With r2SCAN, we obtain for Zn2HfSnO6 [R3] (+1.5% [0001]/[11-20] shear strain) (remark: doubtful) a reciprocal of the direction-averaged inverse hole effective mass of 3.334 m0. Calculations on Ga2AlN3 [Immm] with LDA yield a reciprocal of the direction-averaged inverse hole effective mass of 0.585 m0. With LDA+SOC, we obtain for orthorhombic germanium monosulfide a reciprocal of the direction-averaged inverse hole effective mass of 0.430 m0. When GeS (Pnma) is measured, the hole mass is 1.59 m_e (orthorhombic layered, along b, 77 K, ARPES). With PBE, we obtain for HfZrO4 [Pc] a reciprocal of the direction-averaged inverse hole effective mass of 1.820 m0. With PBE+D3(BJ), we obtain for Sn3S5Se [Cm] (+0.75% [100]/[010] shear strain) (remark: doubtful) a reciprocal of the direction-averaged inverse hole effective mass of 0.812 m0. Calculations on MgO (magnesia) with PW91 yield a reciprocal of the direction-averaged inverse hole effective mass of 0.868 m0. With PBEsol, we obtain for a freestanding sheet of ordered MoS1.5Se0.5 a reciprocal of the direction-averaged inverse hole effective mass of 0.598 m0. Calculations on HfSiO4 [I41/amd] (+2.4% uniaxial strain along [100]) with PBE yield a reciprocal of the direction-averaged inverse hole effective mass of 2.368 m0, an energy relative to the unstrained structure of 6.445 meV atom⁻¹ and a tension-positive uniaxial stress of 7.529 GPa. With rev-vdW-DF2, we obtain for AsBN2 [R3m] a reciprocal of the direction-averaged inverse hole effective mass of 1.471 m0. Calculations on Hf3ZrO8 [P-42m] (+1% biaxial strain in the (001) plane) with PBEsol (remark: doubtful) yield a reciprocal of the direction-averaged inverse hole effective mass of 1.524 m0. Calculations on ordered In0.5Ga0.5P0.75As0.25 [Pm] with PBE yield a reciprocal of the direction-averaged inverse hole effective mass of 0.110 m0. Calculations on YAlN2 [R-3m] (in the YScN2 lattice) with WC yield a reciprocal of the direction-averaged inverse hole effective mass of 0.416 m0. Calculations on ordered Sc0.75In0.25N [C2/m] (+0.8% equibiaxial strain in (100)) with PBE yield a reciprocal of the direction-averaged inverse hole effective mass of 0.625 m0, an energy relative to the unstrained structure of 1.908 meV atom⁻¹ and a half-trace of the in-plane stress tensor (compression negative) of 3.390 GPa. Calculations on ZrSn4S8Se2 [P3m1] (+1% equibiaxial strain in (0001)) with PBE+D3(BJ) (remark: doubtful) yield a reciprocal of the direction-averaged inverse hole effective mass of 0.720 m0. With r2SCAN+D3(BJ), we obtain for chalcopyrite ZGP (+0.5% [001] uniaxial strain) a reciprocal of the direction-averaged inverse hole effective mass of 0.263 m0. Experiment gives unstrained ZnGeP2 (chalcopyrite, I-42d) a hole mass of 0.5 m_e. Calculations on ordered In0.6Al0.4N [I-4m2] with AM05 yield a reciprocal of the direction-averaged inverse hole effective mass of 0.242 m0. Calculations on PbSnMoO6 [P312] with PBE yield a reciprocal of the direction-averaged inverse hole effective mass of 0.652 m0. With r2SCAN, we obtain for ordered KTa0.5Nb0.5O3 [R3m] (+2.25% equibiaxial strain in (0001)) (remark: doubtful) a reciprocal of the direction-averaged inverse hole effective mass of 1.661 m0. Calculations on a freestanding sheet of Sb2S3 (antimony sulfide) (in the Sb2Se3 lattice) with LDA yield a reciprocal of the direction-averaged inverse hole effective mass of 0.708 m0. With PBEsol, we obtain for MgSn2O5 [Cmcm] (+1% uniaxial strain along [010]) (remark: doubtful) a reciprocal of the direction-averaged inverse hole effective mass of 1.415 m0. With PBEsol, we obtain for a sheet of As4Se4BrClI2 (+0.75% uniaxial strain along a shortest lattice vector) a reciprocal of the direction-averaged inverse hole effective mass of 1.027 m0, an energy relative to the unstrained structure of 0.269 meV atom⁻¹ and a uniaxial membrane stress (negative in compression) of 0.405 N/m. With PBE+D3(BJ), we obtain for In2SeS [P-6m2] (+1.6% biaxial strain in the (0001) plane) (remark: doubtful: the gap is so narrow that the bands may be inverted) a reciprocal of the direction-averaged inverse hole effective mass of 0.102 m0. Calculations on LuGaO3 [C2/m] with PBE yield a reciprocal of the direction-averaged inverse hole effective mass of 1.220 m0. With LDA, we obtain for ordered Sn0.5Ge0.5C7 [P-4m2] a reciprocal of the direction-averaged inverse hole effective mass of 0.366 m0.